formula; space group; case; functional; remark; result; expt.
ordered Sn0.25Ge0.75; #25; -; LDA; -; electronic density of states near the Fermi level (within about 0.2 eV) 0.051 states/eV per atom; -
V3WO8; #71; -; r2SCAN; -; "calculated density 6.195 g/cm^3; mean nearest-neighbour distance 1.923 Å; unit cell dimension a 5.851 Å; cell length b 6.467 Å; c 6.583 Å; average nearest-neighbor distance around V (CN = 6) 1.970 Å"; -
Mg4YCu2; #166; (10-11) surface, 12.2 Å film; r2SCAN+SOC; doubtful; electronic density of states near the Fermi level (within about 0.2 eV) 0.387 states/eV per atom; -
ordered Hf3In0.5Al0.5; #123; neutral Hf vacancy (VHf) (next to 8 Hf and 4 In), 32-atom cell; r2SCAN+SOC; -; electronic density of states near the Fermi level (within about 0.4 eV) 0.873 states/eV per atom; -
SrPtAl3; #42; -; HSE06; -; computed Eg 0.00 eV; -
4H-PbI2; P63mc; sheet, 1 layer; PBEsol+D3; -; computed Eg 2.54 eV; PbI2 (P63mc): optical gap 2.58 eV (nanostructure, 3 layers, 3 nm, 4 K, exciton photoluminescence peak wavelength)
NaLiMg4In2Se8; #6; -; r2SCAN; -; "median photon energy hν for optical transitions 6.184 eV; ΔE_mix vs. Ama2 NaMg2InSe4 and Ama2 LiMg2InSe4 3.866 meV per atom"; -
H-phase Ti2AlC; -; C-site Cl (ClC), 1 in 8; SOGGA; -; electronic density of states near the Fermi level (within about 0.4 eV) 0.454 states/eV per atom; -